Simulation summary

compound; space group; case; lab value; method; atomic volume [Å^3/atom]
Ga2Au2Ni3; R-3m; -; -; HSE06 hybrid DFT; 14.0
CrP; I41md; -; CrP (Pnma): volume 12.47 Å³/atom (diffraction); SOGGA11; 13.0
C15 Ir2Sc; Fd-3m; -; volume 16.53 Å³/atom (diffraction); CHGNet 0.3.0 (machine-learned potential); 17.0
Rh; Fm-3m; +1.2% uniaxial strain along [111]; unstrained Rh (Fm-3m): volume 13.75 Å³/atom (diffraction); revTPSS; 13.6